Calculated properties

According to r2SCAN meta-GGA, BaAl2HfO6 (Imm2) has a calculated energy band gap of 4.39 eV.
At the GW (G₀W₀@PBE) level, Mg3SSe2 (P3m1) shows a calculated energy band gap of 4.23 eV.
At the WC level, Sr2PbTiO6 (P4/mmm) shows a calculated energy band gap of 1.17 eV.
At the DFT (PBE) level, ordered Mg0.5Cd0.5Se (R3m) ((10-10)-plane biaxial strain: +1%) shows a calculated energy band gap of 1.18 eV.
According to GW (G₀W₀@PBEsol), ordered Sc0.5In0.5N (P4/mmm) (-0.5% [100] uniaxial strain) has a calculated energy band gap of 1.10 eV.
At the r²SCAN+rVV10 level, In3GaSe4 (I422) (+2.4% biaxial strain in the (110) plane, other dimensions held) shows a calculated energy band gap of 0.23 eV.
At the DFT (PBEsol) level, 312 MAX phase Ti3C2Ge ((0001)-plane biaxial strain: -1.6%) shows a calculated energy band gap of 0.00 eV. In experiments on unstrained Ti3C2Ge (MAX phase, P63/mmc), the band gap is 0 eV (a metal, no gap).
According to DFT (PBEsol), Tl2SnPbI6 (P4/m) has a calculated energy band gap of 0.77 eV.
According to PBEsol0, Al3GaSb4 (P-43m) (on the lattice of Al3GaBi4) has a calculated energy band gap of 1.60 eV.
According to PBE+D3(BJ), TaWMo2Se8 (Pmm2) (+3% biaxial (010) strain at constant perpendicular cell length) has a calculated energy band gap of 0.00 eV.
At the DFT (PBEsol) level, defect chalcopyrite ZnGa2S4 (I-4) shows a calculated energy band gap of 2.25 eV.
At the HSE06@PBE level, Ga3Al3As5Sb (Cm) (+2% biaxial strain in the (001) plane, other dimensions held) shows a calculated energy band gap of 1.07 eV.
At the PBEsol+D3 level, zinc-blende ZnSe (F-43m) (+1% biaxial strain in the (111) plane) shows a calculated energy band gap of 0.95 eV. As measured, unstrained ZnSe (cubic, F-43m) has a band gap of 2.8 eV.
According to GW (G₀W₀@PBE), Hf2PdPtGeSi (Pmm2) has a calculated energy band gap of 1.02 eV.
According to optB88-vdW, W3NbS7Se (P3m1) ((0001)-plane biaxial strain: +1%) has a calculated energy band gap of 0.00 eV.
At the GW (G₀W₀@PBE) level, antifluorite lithium oxide shows a calculated energy band gap of 7.34 eV. When it is measured, the optical gap is 6.6 eV (optical absorption).